First-principles data

Task: estimate the BLYP result for a (10-10)-oriented film of Fe3Sn (ca. 9 Å thick, outermost tin exchanged for lead).
Answer: magnetic moment 1.7 Bohr magnetons per atom

Task: estimate the BEEF-vdW result for the CoNi2Cu (11-20) surface (R-3m, rhombohedral) (3.7 Å thin film).
Answer: magnetic moment 0.8 Bohr magnetons per atom

Task: estimate the r2SCAN+D3(BJ) result for a 2D slab of CuB2C8N8 (C2/m, monoclinic) (1 ML).
Answer: magnetic moment 0.1 Bohr magnetons per atom

Q: What does PBEsol give for the CrIr2Rh (100) surface (I4/mmm, tetragonal) (7.5 Å thin film)?
A: The magnetic moment is 0.3 Bohr magnetons per atom.

Q: What does LDA give for MgVN2 (R-3m, rhombohedral)?
A: The magnetic moment is 0.1 Bohr magnetons per atom.

Q: What does r2SCAN give for the MgFe6Ge4 (10-11) surface (R-3m, rhombohedral) (12.6 Å thin film)?
A: The magnetic moment is 1.4 Bohr magnetons per atom.

Task: estimate the PBEsol+SOC result for SrPuO4 (R-3m, rhombohedral).
Answer: magnetic moment 0.3 Bohr magnetons per atom

Q: What does LDA give for FeRuPd2Ni4B4 (Amm2, orthorhombic)?
A: The magnetic moment is 0.2 Bohr magnetons per atom.

Task: estimate the PBEsol result for the CrRh3 (100) surface (I4/mmm, tetragonal) (3.7 Å thin film).
Answer: magnetic moment 0.2 Bohr magnetons per atom

Q: What does r2SCAN give for the (001) surface of CrSi2 (Fddd) (10.5 Å film)?
A: The magnetic moment is 0.3 Bohr magnetons per atom.

Task: estimate the TM result for CoPtNi3 (I4mm, tetragonal).
Answer: magnetic moment 0.8 Bohr magnetons per atom

Q: What does LDA give for Heusler TaCo2Al?
A: The magnetic moment is 0.4 Bohr magnetons per atom.
In experiments on it, the saturation moment per atom is 0.375 μB.